{"compound": "CsRbNa2Ti2O6", "space_group": "Amm2", "system": "+3.6% uniaxial strain along [100]", "method": "WC", "computed minimum vertical band gap [eV]": 3.565}
{"compound": "Be2Cl3I", "space_group": "Cm", "method": "rVV10", "computed minimum vertical band gap [eV]": 5.059}
{"compound": "AgLa2C3O9F", "space_group": "P-6m2", "method": "HISS", "computed minimum vertical band gap [eV]": 5.932}
{"compound": "MgSi2O5", "space_group": "Cmcm", "method": "optB88-vdW", "computed minimum vertical band gap [eV]": 5.048}
{"compound": "rhombohedral BiFeO3", "space_group": "R3c", "system": "-3% biaxial (0001) strain at constant perpendicular cell length", "method": "hybrid DFT (HSE06)", "computed minimum vertical band gap [eV]": 3.627, "largest single-site spin moment (m_max) [μ_B]": 4.036, "energy relative to the unstrained structure [meV/atom]": 25.81, "mean in-plane stress σ∥ (positive = tensile) [GPa]": -11.91, "observed": "unstrained BiFeO3 (R3c): ordered moment = 3.8 μB (for Fe, approximate)"}
{"compound": "RbK2LaBr6", "space_group": "R3", "system": "+1% biaxial (0001) strain at constant perpendicular cell length", "method": "N12-SX", "computed minimum vertical band gap [eV]": 5.848}
{"compound": "LaAuS2", "space_group": "P21/m", "system": "under uniaxial strain of +1.2% in the [100] direction", "method": "HSEsol", "computed minimum vertical band gap [eV]": 2.231}
{"compound": "SnZnSe2", "space_group": "P63mc", "method": "sX-LDA", "computed minimum vertical band gap [eV]": 0.906, "hole conductivity effective mass (directional harmonic mean) [mₑ]": 0.352}
{"compound": "CsNa2LaCl6", "space_group": "R3", "method": "HISS", "computed minimum vertical band gap [eV]": 7.254, "isotropic shear modulus μ (Hill approximation) [GPa]": 6.07, "Young's modulus (Voigt–Reuss–Hill average) [GPa]": 15.94, "C11 [GPa]": 23.35, "C12 [GPa]": 12.10, "C13 [GPa]": 9.25}
{"compound": "BaZnOTe", "space_group": "Cmcm", "method": "DSH", "computed minimum vertical band gap [eV]": 2.923}
{"compound": "FrLuS2", "space_group": "P63/mmc", "method": "DFT-PBEsol", "computed minimum vertical band gap [eV]": 2.235}
{"compound": "Al2AsSb", "space_group": "P-4m2", "system": "-1.2% biaxial strain in the (001) plane", "method": "WC", "computed minimum vertical band gap [eV]": 0.690}
{"compound": "Pb4Se2STe", "space_group": "Cm", "system": "+1% uniaxial strain along [001]", "method": "MS-B86bl", "computed minimum vertical band gap [eV]": 0.626}
{"compound": "ordered Mg0.5Zn0.5O", "space_group": "P-4m2", "method": "DD-r2SCANH", "computed minimum vertical band gap [eV]": 4.860, "observed": "Mg0.5Zn0.5O (alloy, P63mc): band gap = 4.5 eV (film)"}
{"compound": "AgHg2InS4", "space_group": "I-42m", "method": "r2SCANh", "computed minimum vertical band gap [eV]": 0.841}
{"compound": "Cs2SnHgBr6", "space_group": "R-3", "method": "DFT (LDA)", "computed minimum vertical band gap [eV]": 1.133}
{"compound": "ZrMo2O8", "space_group": "C2/c", "system": "-1.6% uniaxial strain along [010]", "method": "hybrid DFT (HSE06)", "computed minimum vertical band gap [eV]": 4.439}
{"compound": "LiCuGa2Se4", "space_group": "I-4", "system": "under uniaxial strain of -0.75% in the [110] direction", "method": "DFT-PBEsol", "computed minimum vertical band gap [eV]": 0.949}
{"compound": "HfTi4S10", "space_group": "C2/m", "system": "-1.6% biaxial strain in the (001) plane", "method": "PBEsol0", "computed minimum vertical band gap [eV]": 1.364}
{"compound": "MgAlGaSnAs4", "space_group": "I-4", "system": "under 2 GPa", "method": "HISS", "computed minimum vertical band gap [eV]": 2.174}
{"compound": "Mg3CdTeS3", "space_group": "R3m", "system": "+1% uniaxial strain along [11-20], other dimensions held", "method": "DFT-PBEsol", "computed minimum vertical band gap [eV]": 1.569}
{"compound": "La2Zr2O7", "space_group": "C2/m", "method": "DFT (r2SCAN)", "computed minimum vertical band gap [eV]": 4.702}
{"compound": "MgCdZn3Se5", "space_group": "R3m", "method": "DFT (LDA)", "computed minimum vertical band gap [eV]": 0.940}
{"compound": "ordered Cd0.6Mg0.4Se0.2Te0.8", "space_group": "I-4m2", "system": "under 2 GPa", "method": "DFT-PBEsol", "computed minimum vertical band gap [eV]": 1.151}
{"compound": "Rb2HOBr", "space_group": "P21/m", "system": "under uniaxial strain of +1% in the [001] direction", "method": "DSH", "computed minimum vertical band gap [eV]": 7.532}
{"compound": "CuAl2AsS2", "space_group": "I-4m2", "system": "on the lattice of CuAl2AsSe2", "method": "MS2", "computed minimum vertical band gap [eV]": 0.883}
{"compound": "SrO2", "space_group": "Pa-3", "method": "LMBJ", "computed minimum vertical band gap [eV]": 5.810}
{"compound": "PtSBr2", "space_group": "P21/m", "system": "-1% isotropic strain within the (100) plane", "method": "hybrid DFT (HSE06)", "computed minimum vertical band gap [eV]": 2.244}
{"compound": "2H-MoTe2", "space_group": "P63/mmc", "system": "+1.5% [1-100]/[0001] shear strain", "method": "hybrid DFT (HSE06)", "computed minimum vertical band gap [eV]": 1.422, "observed": "unstrained MoTe2 (P63/mmc): smallest direct gap = 1.06 eV (spectroscopic ellipsometry)"}
{"compound": "ordered Ba1.5Sr0.5Ag2Se3", "space_group": "Cm", "method": "B3PW91", "computed minimum vertical band gap [eV]": 2.326}
{"compound": "Li2ScF5", "space_group": "Immm", "system": "under 6 GPa", "method": "DFT-PBEsol", "computed minimum vertical band gap [eV]": 6.412}
{"compound": "cubic spinel Zn2GeO4", "space_group": "Fd-3m", "method": "DFT (r2SCAN)", "computed minimum vertical band gap [eV]": 2.206, "observed": "Zn2GeO4 (R-3): band gap = 4.68 eV"}